Computed values

h-BN (P63/mmc, no. 194) (-0.8% [11-20] uniaxial strain) was studied in rev-vdW-DF2 (remark: without LO-TO splitting), where its highest Γ-point phonon frequency equals 1368 1/cm. As measured, unstrained BN (hexagonal, AA' stacking, P63/mmc) has a highest zone-centre phonon of 1366 cm⁻¹ (Raman spectroscopy).
W4S7Se (P3m1, no. 156) (-2% [11-20] uniaxial strain) was studied in optB88-vdW, where its hole effective mass (harmonic mean over directions) equals 0.976 m_0.
FeB-type HfSi (Pnma, no. 62) (+0.5% (001) biaxial strain) was studied in SevenNet-0 (machine-learned potential), where its energy relative to the unstrained structure equals 0.701 meV per atom and its mean biaxial stress (tension positive) equals 1.306 GPa.
Within r2SCAN+D3(BJ), Se (Pmma, no. 51) (+3% (001) biaxial strain) is found to have a first-shell Se bond distance (max.) of 2.781 Å and a strain along the (001) plane normal of -3.820 %.
Gd2O2Se (P-3m1) (-1.2% uniaxial strain along [0001]) was studied in DFT-PBE, where its volume per atom equals 18.2 A^3/atom. As measured, unstrained Gd2O2Se (P-3m1) has a volume of 17.81 Å³/atom (diffraction).
HfZrSi2 (P21/m, no. 11) was studied in PET-OMAD-S (machine-learned potential), where its energy difference ΔE with respect to the Pmn21 ordered configuration equals 1.902 meV per atom.
Within PET-OMAD-S (machine-learned potential), K2Ca2AsSb (P4mm, no. 99) is found to have a volume per atom of 35.1 A^3/atom.
Al2AsSb (P-4m2, no. 115) (+3% (001) biaxial strain) was studied in SevenNet-l3i5 (machine-learned potential), where its volume per atom equals 27.9 A^3/atom.